Computed values

According to PET-MAD-S 1.6 (machine-learned potential), sphalerite (zinc sulfide) has a heat of formation of -1.02 eV/atom. In experiments on it, the formation enthalpy is -206.1 kJ/mol.
According to PW91, tetragonal ordered CsSnCl₁.₅Br₁.₅ [P-4m2] has a heat of formation of -1.54 eV/atom.
According to r²SCAN+D4, LiCH3Se3 [Pna21] has a heat of formation of -0.07 eV/atom.
At the r2SCAN meta-GGA level, TiNbCN [R3m] shows a heat of formation of -1.27 eV/atom.
According to DFT (PBEsol), FeHI [P63/mmc] (remark: not the ground state) has a heat of formation of 0.21 eV/atom.
According to DFT-LDA, zincblende Sn₀.₅Ge₀.₅ (remark: doubtful: it includes the strain energy of another functional's geometry) has a heat of formation of 0.04 eV/atom.
According to MACE-MPA-0 (machine-learned potential), A15 IrNb₃ has a heat of formation of -0.42 eV/atom.
According to r2SCAN meta-GGA, Cd2HfO4 [Pbam] has a heat of formation of -2.30 eV/atom.
According to PET-OMat-S (machine-learned potential), monoclinic MoNbTa₂P₄ [Pm] has a heat of formation of -0.75 eV/atom.
According to DFT (PBEsol), α-quartz germanium dioxide has a heat of formation of -1.70 eV/atom. In the lab, it shows a formation enthalpy of -132.6 kcal/mol (hexagonal).
According to DFT (PBEsol), trigonal Li₂H [P-3m1] has a heat of formation of -0.26 eV/atom.
At the SevenNet-l3i5+D3(BJ) (machine-learned potential) level, monoclinic SnHf₃S₈ [P2/m] shows a heat of formation of -1.41 eV/atom.